Crystal; Space group; System; experiment; Theory; Result
matlockite (PbFCl); P4/nmm, tetragonal; (001) biaxial strain, ε = +1.5%; -; GGA-PBE; out-of-plane strain ε⊥ for the (001) orientation -2.055 %
AlCo₂Ta; P4/mmm, tetragonal; -; -; MACE-MPA-0 (machine-learned potential); "second-order elastic constant C44 76.76 GPa; Poisson's ratio (Hill) 0.350; aggregate compressional wave velocity VP 5.356 km s⁻¹; transverse elastic wave velocity in the polycrystal 2.572 km s⁻¹; Debye temperature (elastic) 366.3 K"
GeBi₃SbTe₇; P3m1, trigonal; -; -; rev-vdW-DF2; formation energy from the elements -0.18 eV atom⁻¹
In2SeS; P-3m1; -; -; PBE+D2; calculated band gap 0.55 eV
zincblende aluminum monophosphide; F4̄3m, cubic; -; -; GGA-PBE; cell volume per atom 20.9 Å3/atom
SnHfO₄; Cmmm, orthorhombic; +2.4% [001] uniaxial strain, lateral dimensions fixed; -; GGA-PBEsol; lowest optical-branch frequency at the BZ center (negative for an imaginary mode) 113.9 cm⁻¹
HfVS₄; P2/m, monoclinic; -; -; PBE+D3(BJ); ⟨dNN⟩ (Hf site, 6-fold coordination) 2.508 Å
InSc₅N₆; C2/m, monoclinic; (001) biaxial strain, ε = +1.6%; -; MACE-MPA-0+D3(BJ) (machine-learned potential); cell volume per atom 11.6 Å3/atom
TaNbSi₄; Pmma, orthorhombic; -; -; SevenNet-0 (machine-learned potential); lowest optical-branch frequency at the BZ center (negative for an imaginary mode) 50.49 cm⁻¹
CuCs₂F₆; Fm3̄m, cubic; (001) biaxial strain, ε = -4.5%; -; rSCAN; magnetic moment 0.11 μB per atom
Co₂Sr₂O₅; P4/mmm, tetragonal; FM ordering; Co2Sr2O5 (Ima2): volume 13.36 Å³/atom (diffraction); GGA-PBE; cell volume per atom 12.6 Å3/atom
Pb₂CGe; R3m, rhombohedral; -; -; GGA-PBEsol; D(EF) 0.251 states/eV per atom
WAs; P63mc; -; -; r²SCAN; cell volume per atom 17.4 Å3/atom
InGaSeTe; P-6m2; -; -; PET-OMat-S+D3(BJ) (machine-learned potential); bulk modulus K 28 GPa
zincblende boron antimonide; -; -; -; PBE+D3; calculated band gap 0.74 eV
InSc₂YN₄; P2/m, monoclinic; +0.5% [001] uniaxial strain; -; r²SCAN; cell volume per atom 12.6 Å3/atom
Mg₂GeSiO₆; R3, rhombohedral; -; -; GGA-PBEsol; "a-axis length 4.862 Å; c 13.66 Å; mass density 4.371 g/cm3; average distance from each atom to its closest neighbor 1.853 Å; shortest bond length from Si to its first coordination sphere 1.776 Å; distance from Si to its farthest first-shell neighbor 1.845 Å"
Al4AsSb3; I-42m; -; -; GGA-PBEsol; me* 0.18 m_e
NbBiC₂; P6₃mc, hexagonal; -; -; PBE+D3(BJ); reciprocal of the direction-averaged inverse hole effective mass 0.351 m_e
Al₂LuLaO₆; I4̄2m, tetragonal; -; -; GGA-PBE; cell volume per atom 10.7 Å3/atom
YGaAlN3; P3m1; -; -; PET-OMAD-S+D3(BJ) (machine-learned potential); formation energy from the elements -1.11 eV atom⁻¹
In2Al3P5; Imm2; -2% biaxial strain in the (100) plane; -; PET-OMAD-S+D3(BJ) (machine-learned potential); "E_strain 8.243 meV/atom; mean in-plane stress (negative in compression) -3.061 GPa"
InSc₂N₃; C2/m, monoclinic; (001) biaxial strain, ε = +2.4%; -; GGA-PBE; cell volume per atom 12.4 Å3/atom
cobalt monogermanide (CoGe); Pm3̄m, cubic; -; -; GGA-PBEsol; "electronic DOS in a window of about ±0.2 eV centered on the Fermi energy 0.739 states/eV per atom; electron spin polarization in an energy window around EF -45.57 %; largest single-site spin moment (m_max) 0.737 μ_B; total-energy difference E − E_P213 195.4 meV/atom"